| crystal | space group | case | experiment | method | remark | computed band gap [eV] |
|---|---|---|---|---|---|---|
| HfZrCoNi | Amm2 | (110) surface, 7.6 Å film | - | HSE12s | - | 0.00 |
| Cu4In | Imma | - | - | LDA | - | 0.00 |
| Rb3AsS4 | I-43m | - | - | DD-PBE0 | - | 4.53 |
| SrMg2Zn2In2 | R-3m | - | - | GAM | - | 0.00 |
| BaMgRu2O8 | I-4 | - | - | HSE06 | - | 1.30 |
| Ge3As2P | C2/m | - | - | HSE06+D3(BJ) | - | 0.97 |
| Ni2Zr3Ge4 | C2/m | (0 1 0) face, 6.0 Å film | - | HSE06 | - | 0.00 |
| CaZnTeO5 | C2/c | (1 1 0) face, 10.1 Å film | - | HSE06 | - | 3.93 |
| ZrV2SnSe8 | C2 | 2D sheet, 1 layer | - | vdW-DF-cx | doubtful: the cells may differ in a second way, such as a distortion that only some of them made, so their differences needn't come from the stated change | 0.00 |
| CaInBr3 | - | thin (010)-oriented layer, about 14 Å thick, with Ag for the outermost In | - | HSE06 | - | 3.73 |
| TaRu3Ge2 | - | (101) film, about 11 Å thick (on the ordered crystal's own axes), with Pt for the outermost Ru | - | HSE06 | - | 0.00 |
| SnS2 | R-3m | 2D sheet, 3 layers | SnS2 (P-3m1): band gap = 2.27 eV (monolayer) | TASK | - | 2.40 |
| Mg2CuInS4 | I-42m | (1 0 0) face, 14.0 Å film | - | HSE06 | - | 2.27 |
| Sr2CaLaTe4 | P2/m | - | - | BEEF-vdW | - | 0.00 |
| La3NiSi3 | Imm2 | (0 1 0) face, 8.7 Å film | - | HSE06 | - | 0.00 |
| ordered Cd0.5Hg0.5Te | - | thin (001)-oriented layer, about 12 Å thick (on the ordered crystal's own axes) | - | HSE06 | - | 1.51 |
| Ca6Sn2O | P-3m1 | (10-10) surface, 11.9 Å film | - | HISS | - | 0.63 |
| BaTiO3 | C2/m | (0 0 1) face, 12.1 Å film | bulk BaTiO3 (tetragonal perovskite): band gap = 3.2 eV (approximate value) | HISS | - | 5.76 |
| Ba2SrWO6 | C2/m | - | - | PBEsol | - | 2.84 |
| K2HgSnSe4 | I-42m | (001) surface, 10.4 Å film | bulk K2HgSnSe4 (tetragonal): band gap = 2.01 eV | vdW-DF-cx | doubtful: the gap is so narrow that the bands may be crossed or inverted | 0.07 |
| MgGaAlSe2S2 | C2 | - | - | HSE06 | - | 3.56 |
| HfTiMoCu | P4mm | (110) surface, 4.6 Å film | - | r2SCAN+SOC | - | 0.00 |
| SnSe | P21/m | - | SnSe (Pnma): band gap = 0.86 eV (300 K, indirect) | HSE06 | - | 0.57 |
| VPO5 | P4/nmm | - | - | HSE06+D3 | - | 3.10 |
| VNi5 | Cmmm | (1 0 0) face, 5.2 Å film | - | r2SCAN+rVV10 | - | 0.00 |
| SrRu2Ge2 | I4/mmm | - | - | r2SCAN-L | - | 0.00 |
| Co2PtNi2 | I4/mmm | (1 1 0) face, 7.3 Å film | - | r2SCAN+rVV10 | - | 0.00 |
| Co3Ni | Pm-3m | - | - | r2SCAN | - | 0.00 |
| CuGePS | R3m | - | - | SCAN+rVV10 | - | 0.00 |
| Hf4Pt2NiPdGe4 | Cm | - | - | PBEsol | - | 0.78 |
| Bi2Se2Te | R3m | 2D sheet, 3 layers | bulk Bi2Se2Te (alloy, R-3m): band gap = 0.25 eV (ARPES at 10-80 K) | HSE06+D3 | - | 0.41 |
| Mg3HgTeSe3 | R3m | - | - | HSE06 | - | 1.98 |